DFT results

r2SCAN+D3(BJ)-ATM predicts that RbZnInBr6 (P312) has a formation energy from the elements of -1.40 eV/atom. MACE-MPA-0 (machine-learned potential) predicts that ordered PdGe₀.₅Si₀.₅ (Pmc2₁) has a mean atomic volume of 15.5 Å3/atom. HSE12 predicts that BaSrIn₂Al₂ (P4mm) has a mean atomic volume of 30.0 Å3/atom. r2SCAN+D3(BJ) predicts that ordered In₀.₅Ga₀.₅Te (P3m1) (-2.4% biaxial strain in the (0001) plane) (remark: without LO-TO splitting) has a highest optical phonon frequency at Γ of 255 cm^-1. DFT-LDA gives Pt₂Ag₂Zn (I4/mmm) a mean atomic volume of 14.8 Å3/atom. MACE-MPA-0 (machine-learned potential) gives LiScPtSn (F-43m) (+2% biaxial strain in the (001) plane) an energy relative to the unstrained structure of 4.495 meV per atom and a mean biaxial stress (tension positive) of 2.106 GPa. SevenNet-l3i5 (machine-learned potential) predicts that CsAg₂ScP₂O₈ (P3̄m1) has a mean atomic volume of 14.5 Å3/atom. LDA+SOC gives Ge3S2Se2Te2 (P3m1) a N(E) within ~0.2 eV of E_F of 0.503 states/eV per atom. As measured, NaS (R-3m) has a volume of 26.23 Å³/atom (diffraction). PET-MAD-S 1.6 (machine-learned potential) gives NaS (P6̄m2) a mean atomic volume of 22.3 Å3/atom. rVV10 gives ordered VSe₀.₇₅S₁.₂₅ (Cm) a mean atomic volume of 18.9 Å3/atom. SevenNet-0 (machine-learned potential) predicts that Na₆AgAuO₂ (P6̄m2) has a mean atomic volume of 24.4 Å3/atom. r²SCAN gives Cu₃O (P3̄1m) (at 12 GPa) a mean atomic volume of 10.0 Å3/atom.